Task: estimate the mTASK result for CoPTe [P213].
Answer: calculated band gap 0.75 eV

Q: What does HSE06 give for the (110) surface plane of ordered SrMg0.5Zn0.5 [#123] (8.2 Å slab)?
A: The calculated band gap is 0.00 eV.

Q: What does LC-ωPBE give for SiGe4C3 [#121]?
A: The calculated band gap is 5.62 eV.

Task: estimate the DD-r2SCANH result for RbCdBiBrCl5 [P1].
Answer: calculated band gap 6.27 eV

Task: estimate the HSE06 result for the (110) surface plane of BaGeP2 [#122] (15.2 Å slab).
Answer: calculated band gap 1.52 eV

Q: What does HSE06 give for the (111) surface plane of VPd3 [#221] (11.1 Å slab)?
A: The calculated band gap is 0.00 eV.

Q: What does r2SCAN+SOC give for the (101) surface plane of Ca4AlSn3 [#140] (13.3 Å slab)?
A: The calculated band gap is 0.00 eV.

Task: estimate the HSE06 result for the (11-20) surface plane of PtPdNi2 [#160] (8.0 Å slab).
Answer: calculated band gap 0.00 eV

Q: What does PBEsol give for the (001) surface plane of Ir2In5 [#15] (11.4 Å slab)?
A: The calculated band gap is 0.00 eV.

Q: What does HSE06 give for the (110) surface plane of Rb2TiBr4I2 [#12] (12.4 Å slab)?
A: The calculated band gap is 2.40 eV.

Q: What does TASK give for AlBN2 [#115]?
A: The calculated band gap is 3.74 eV.

Task: estimate the HSE06+D3(BJ) result for HfZrS2Te2 [#8].
Answer: calculated band gap 0.30 eV

Task: estimate the r2SCAN result for InSbTe2 [R-3m].
Answer: calculated band gap 0.00 eV

Q: What does PBEsol give for the (100) surface plane of Zr3Ta2C5 [#12] (18.7 Å slab)?
A: The calculated band gap is 0.00 eV.

Q: What does GW (G0W0@r2SCAN) give for Cd4TeS2Se [#8]?
A: The calculated band gap is 1.44 eV.

As measured, bulk RuGe0.5Si0.5 (alloy, P213) has a band gap of 0.2 eV (electrical transport).
Q: What does HSE06 give for the (110) surface plane of ordered RuGe0.5Si0.5 [#225] (8.4 Å slab)?
A: The calculated band gap is 0.00 eV.

Task: estimate the PBEsol+DMFT result for NbV3As4Te4 [#5].
Answer: calculated band gap 0.00 eV

Q: What does r2SCAN+D3(BJ) give for NaSO4 [P-1]?
A: The calculated band gap is 4.62 eV.

Q: What does LDA give for CaIrAl3Ga3 [#99]?
A: The calculated band gap is 0.00 eV.

In the lab, bulk MgGeO3 (Pbca) shows an optical gap of 5.68 eV (polycrystal, 295 K, diffuse reflectance).
Q: What does r2SCAN+rVV10 give for a sheet of MgGeO3 (magnesium metagermanate) [#11] (2 layers thick)?
A: The calculated band gap is 4.15 eV.

Task: estimate the HSEsol result for the (110) surface plane of YAlSi [#109] (5.7 Å slab).
Answer: calculated band gap 0.00 eV

Task: estimate the HSE06 result for a (0001) film of Ni2AgIn2 (approximately 10 Å thick, indexed in the ordered unit cell, with Bi on the outermost In sites).
Answer: calculated band gap 0.00 eV

Task: estimate the HSE12+SOC result for the (010) surface of Ag3AuS2 [Ibam] (12.7 Å film).
Answer: calculated band gap 2.38 eV

Task: estimate the AM05 result for SrAl2S4 (strontium thioaluminate) [#66].
Answer: calculated band gap 3.95 eV

Q: What does HSE03 give for the (010) surface plane of CsCl2 [#12] (11.8 Å slab)?
A: The calculated band gap is 2.44 eV.

Task: estimate the HSE06 result for Hf2Pd2Au [#63].
Answer: calculated band gap 0.00 eV

Task: estimate the r2SCAN result for K2MgSnTe4 [#121].
Answer: calculated band gap 1.28 eV

Task: estimate the r2SCAN result for the (11-20) surface plane of PdAuIn [#166] (4.4 Å slab).
Answer: calculated band gap 0.00 eV

Task: estimate the PBEsol result for the (110) surface plane of Sr2OTe [#63] (4.1 Å slab).
Answer: calculated band gap 1.79 eV

Task: estimate the HSE06 result for Heusler Rh2CuSn [Fm-3m].
Answer: calculated band gap 0.00 eV

Task: estimate the HSE06 result for the (11-20) surface plane of Mo2CoNi2Si4 [#164] (7.5 Å slab).
Answer: calculated band gap 0.00 eV

Task: estimate the HSEsol result for Au3Cu7 [C2/m].
Answer: calculated band gap 0.00 eV